Crystal; Space group; System; Method; Remark; Result; expt.
L10 NiCu; -; (110) face, 14.0 Å thick film; PBEsol; -; "mean NN distance 2.447 angstrom; z_max − z_min of the slab's atomic positions 12.24 angstrom; shortest interatomic distance 2.408 angstrom"; -
Sn2Ge4Se3Te3; Cm; (010) surface, 12.5 Å film; r2SCAN; -; calculated smallest valence-to-conduction band gap at the same k-point 0.718 eV; -
BP; P-6m2; sheet, 3 layers; HSE06@PBE; -; calculated energy band gap 1.18 eV; bulk BP (F-43m): band gap 2.1 eV
Au2CuSn3; R-3c; -; PET-OMAD-S (machine-learned potential); -; bulk modulus 85 GPa; -
TiSiO4; Cmmm; Ta substituting for Ti, 1 in 4; PBE; -; "unit cell dimension a 6.358 angstrom; lattice parameter b 6.387 angstrom; c 2.815 angstrom; average distance from the dopant site to its 6 nearest neighbors 1.988 angstrom; relative variation of the volume per atom 1.756 %"; -
rhombohedral Ga2SeS; No. 160; free-standing 2D crystal, 3-layer; PBE; doubtful; average electron effective mass 0.18 m_e; -
ZrSn2Se3S3; -; free-standing 2D crystal; PBEsol; -; average electron effective mass 0.48 m_e; -
orthorhombic CoFe; No. 67; -; MEAM (force field); -; average volume per atom 11.4 Å^3/atom; CoFe (Pm-3m): volume 11.66 Å³/atom (diffraction)
tetragonal Co2HfSi2; No. 139; (100) face, 7.4 Å thick film; PBEsol; -; surface formation energy 2.89 J/m2; -
tetradymite-type Sb2SeTe2; -; free-standing 2D crystal, 2-layer; HSE06+D3(BJ); -; CBM depth below vacuum 4.31 eV; -
ScInSb2Te6; -; neutral Te vacancy (VTe) (site 6 of 6) in a sheet, 20-atom simulation cell; PBE; doubtful; workfunction 4.70 eV; -
tetragonal Mn2NiZn; No. 123; (110) face, 6.1 Å thick film; PBEsol; -; "mean NN distance 2.463 angstrom; z_max − z_min of the slab's atomic positions 4.224 angstrom; shortest interatomic distance 2.367 angstrom"; -
monoclinic ZrAl3; No. 12; Al-site Zn (ZnAl) (site 3 of 3), substituted fraction x = 1/24; r2SCAN; -; "unit cell dimension a 5.653 angstrom; lattice parameter b 5.655 angstrom; c 9.053 angstrom; average distance from the dopant site to its 12 nearest neighbors 2.895 angstrom; relative variation of the volume per atom -0.067 %"; -
TiSnF8; Cmmm; -; PBE+D3(BJ); -; "unit cell dimension a 5.681 angstrom; lattice parameter b 8.120 angstrom; c 5.691 angstrom"; -
trigonal InAlSbAs; No. 156; (11-20) face, 19.7 Å thick film; PBEsol0; -; calculated energy band gap 1.53 eV; -
L1₁-ordered PtCu; -; (10-10) face, 5.5 Å thick film; MEAM (force field); -; surface formation energy 1.75 J/m2; -
rhombohedral NiSb2Te4; No. 166; free-standing 2D crystal, 2-layer; rev-vdW-DF2; -; workfunction 4.40 eV; -
monoclinic Ge13Si3; No. 8; neutral Si vacancy (VSi) (site 3 of 3), 32-site supercell, μ_Ge at the Ge-rich limit; revPBE; doubtful: it includes the strain energy of another functional's geometry; E_form 1.98 eV; -
Pb2SSe; P2/m; -; PBE0@PBE; -; calculated energy band gap 1.15 eV; PbS0.5Se0.5 (alloy, Fm-3m): band gap 0.33 eV (300 K)
MgZn4O5; I-4; (100) surface, 7.2 Å film; PBEsol; -; "mean NN distance 1.911 angstrom; z_max − z_min of the slab's atomic positions 6.536 angstrom; shortest interatomic distance 1.861 angstrom"; -
monoclinic Pb3SnO4; No. 6; free-standing 2D crystal, 1-layer; vdW-DF-C09; doubtful; CBM depth below vacuum 2.56 eV; -
Ga2AlAs2Sb; Imm2; (010) surface, 6.2 Å film; HSEsol; -; calculated energy band gap 0.47 eV; -
1T-SnSe2; No. 164; free-standing 2D crystal, 3-layer; HSE06; -; calculated energy band gap 1.26 eV; bulk SnSe2 (P-3m1): band gap 1.03 eV
CsSrCl3; P1; -; rSCAN; -; calculated energy band gap 5.53 eV; -